DFT results

When Ca2LuPt7P3 in I-4m2 is calculated with r2SCAN meta-GGA, the electronic DOS in a window of about ±0.4 eV centered on the Fermi energy is 0.294 states/eV per atom, the G_VRH is 58.69 GPa, the Hill-averaged Young's modulus is 156.8 GPa, the C11 is 232.6 GPa, the C12 is 120.3 GPa and the C13 is 120.5 GPa.

We ran PET-OMAD-S (machine-learned potential) on orthorhombic Ga4BPAs4 in Imm2 and found that its atomic volume is 20.1 Å³ per atom.

When La2PdPtIn2N2 in P21/m is calculated with PET-OMat-S (machine-learned potential), the atomic volume is 20.1 Å³ per atom.

In experiments on TiO2 (Pbca), the band gap is 3.2 eV (brookite, direct). When brookite (titanium dioxide) is calculated with GGA-PBEsol, the theoretical bandgap energy is 2.29 eV.

We ran r2SCAN+rVV10 on a freestanding sheet of ZrSSe (remark: doubtful) and found that its EA is 5.65 eV.

We ran MS-B86bl on Tl2MnSiTe4 in I-42m and found that its highest spin moment of any atom is 4.370 μ_B.

When monoclinic Cs2Ag3I2Br3 in C2/m is calculated with GGA-PBEsol (remark: doubtful: it relaxed to a cell whose proportions differ from the given one's by over 8%), the formation energy from the elements is -0.97 eV/atom.

When trigonal Pd9Pb2Ge in P-3m1 is calculated with GGA-PBEsol, the theoretical bandgap energy is 0.00 eV.

We ran mBJ on orthorhombic lithium nitride (Li3N) in Cmcm and found that its median of the optical transition energies is 7.375 eV.

We ran GGA-PBE on Lu3Fe4Ge4 in Immm and found that its net magnetic moment μ is 0.00 Bohr magnetons per atom.

We ran PET-OMat-S (machine-learned potential) on monoclinic CuAg5Sn2 in Pm and found that its lowest ω_opt(Γ) (< 0 if imaginary) is 52.19 cm-1.

When hexagonal UPtGa in P-62m is calculated with GGA-PBEsol, the atomic volume is 18.7 Å³ per atom.

We ran HSE06 hybrid DFT on tetragonal Cd4HgSe5 in I-4 and found that its theoretical bandgap energy is 1.14 eV.

We ran GGA-PBEsol on orthorhombic InAl2As3 in Imm2 (uniaxial strain ε = +1% along [001]) (remark: without LO-TO splitting) and found that its highest phonon wavenumber at q = 0 (without LO–TO splitting) is 350 cm-1.

When trigonal W5VN6 in P3m1 is calculated with SCAN, the electronic DOS in a window of about ±0.4 eV centered on the Fermi energy is 0.669 states/eV per atom.

When monoclinic TiPtRu2Si4 in Pm is calculated with DFT-LDA (remark: doubtful: it includes the strain energy of another functional's geometry), the formation energy from the elements is -0.64 eV/atom.

When trigonal Hg2MgTe3 in P-3m1 is calculated with PET-OMat-S (machine-learned potential), the lowest ω_opt(Γ) (< 0 if imaginary) is -49.32 cm-1.

When monoclinic CaZn5Se6 in C2/m is calculated with r2SCAN meta-GGA, the mass density is 5.680 g cm⁻³, the ⟨d_NN⟩ is 2.561 Å, the a-axis length is 6.681 Å, the lattice parameter b is 11.60 Å, the unit-cell parameter c is 6.685 Å and the β (conventional cell) is 108.4 °.

We ran PET-OMat-S (machine-learned potential) on tetragonal Fe2NiZnN in P4/mmm and found that its formation energy from the elements is -0.16 eV/atom.

We ran HSE06+D3 on monoclinic ZrPt2Se6 in C2/m ((001) biaxial strain, ε = +2.4%) and found that its distance from platinum to the furthest atom in its first coordination sphere is 2.564 Å.

When UCdO4 in Cmmm (+2.4% uniaxial strain along [001]) is calculated with HISS, the theoretical bandgap energy is 4.59 eV.

When rhombohedral Sn6GeSi3 in R3m is calculated with PET-OMAD-S (machine-learned potential), the lowest ω_opt(Γ) (< 0 if imaginary) is 16.50 cm-1.

We ran r2SCAN meta-GGA on tetragonal TiMnAg6 in P4/mmm and found that its electronic DOS in a window of about ±0.2 eV centered on the Fermi energy is 0.629 states/eV per atom, its spin polarisation near the Fermi level is 21.27 % and its highest spin moment of any atom is 4.364 μ_B.

We ran HSE06 hybrid DFT on NaSrHgBi in F-43m (-4.5% biaxial strain in the (001) plane) and found that its electron effective mass m* is 0.23 m₀.

We ran GGA-PBEsol on ZnIn2S2TeSe in P1 and found that its atomic volume is 26.4 Å³ per atom.

When rhombohedral Mg5PbSSe5 in R3 is calculated with PET-MAD-S 1.6 (machine-learned potential), the atomic volume is 27.3 Å³ per atom.

When CoSn4 in P4/nbm (-0.5% biaxial strain in the (001) plane) is calculated with PET-MAD-S 1.6 (machine-learned potential), the total energy per atom referenced to zero strain is 0.624 meV per atom and the average in-plane stress (tensile positive) is -0.886 GPa.

In the lab, SrCrF4 (I4/mcm) shows a volume of 14.64 Å³/atom (diffraction). When tetragonal SrCrF4 in I4/mcm (alternating spin-up and spin-down (101) planes) is calculated with r2SCAN meta-GGA, the atomic volume is 14.7 Å³ per atom.

We ran PET-MAD-S 1.6 (machine-learned potential) on tetragonal Mg3Cu4Al in I4/mmm (remark: without LO-TO splitting) and found that its highest phonon wavenumber at q = 0 (without LO–TO splitting) is 318 cm-1.

When rhombohedral CS14 in R-3m is calculated with HSE06+D3, the theoretical E_g^dir is 3.775 eV.

When monoclinic Sr2Ru2CP2 in C2/m (at the lattice parameters of Sr2Fe2CP2) is calculated with r2SCAN meta-GGA, the electronic DOS in a window of about ±0.2 eV centered on the Fermi energy is 0.448 states/eV per atom.

When tetradymite (Bi2Te2S) (sheared by +6.75% between the [1-100] and [0001] axes) is calculated with BEEF-vdW, the total energy per atom referenced to zero strain is 2.398 meV per atom and the shear stress is 0.234 GPa.